We ran revPBE0 on AuCl3 (P2_1/c, #14) (under biaxial strain of +2.25% in the (001) plane) and found that its calculated minimum direct band gap is 3.307 eV and its median optical transition energy is 7.995 eV.

When C16H4F6P2O2 (P-1, #2) is calculated with SCAN0, the calculated minimum direct band gap is 3.073 eV.

We ran DFT (LDA) on ordered Al0.5Ga0.5Te (Cm, #8) (under biaxial strain of +1.5% in the (001) plane) and found that its calculated minimum direct band gap is 0.585 eV.

When Be2Zn2STe3 (R3m, #160) ([11-20]–[0001] shear strain: +1.12%) is calculated with DFT-HSE06, the calculated minimum direct band gap is 1.681 eV, the energy relative to the unstrained structure is 0.273 meV atom⁻¹ and the shear stress is 0.335 GPa.

When Ga3AlP2As2 (Fmm2, #42) ((100)-plane biaxial strain: +1.5%, cell clamped out of plane) is calculated with DFT-HSE06, the calculated minimum direct band gap is 1.973 eV, the energy relative to the unstrained structure is 5.424 meV atom⁻¹ and the mean biaxial stress (tension positive) is 2.274 GPa.

When FrKNaSb (P-3m1, #164) is calculated with DFT-HSE06, the calculated minimum direct band gap is 0.699 eV, the Voigt–Reuss–Hill shear modulus is 6.31 GPa, the VRH Young's modulus is 15.19 GPa, the c11 is 27.16 GPa, the c12 is 7.79 GPa and the c13 is 5.73 GPa.

We ran DFT-PBEsol on rhombohedral double perovskite Ba2BiTaO6 (at a pressure of 6 GPa) and found that its calculated minimum direct band gap is 2.337 eV. When Ba2BiTaO6 (R-3) is measured, the band gap is 3.2 eV (film, 40 nm, optical absorption).

We ran TPSSh on Fr2KAlCl6 (Fm-3m, #225) and found that its calculated minimum direct band gap is 5.752 eV and its median optical transition energy is 11.49 eV.

We ran r2SCAN+D3(BJ) on CdGeO3 (R3c, #161) (keeping the ZnGeO3 lattice) and found that its calculated minimum direct band gap is 2.712 eV.

We ran HSE06+D3(BJ) on Hf3PtS8 (P-3m1, #164) and found that its calculated minimum direct band gap is 2.244 eV.

We ran evGW0@r2SCAN on TeAsBr (P3m1, #156) and found that its calculated minimum direct band gap is 1.780 eV.

We ran DFT-PBEsol on TlInF6 (R-3, #148) (keeping the BiInF6 lattice) and found that its calculated minimum direct band gap is 2.473 eV.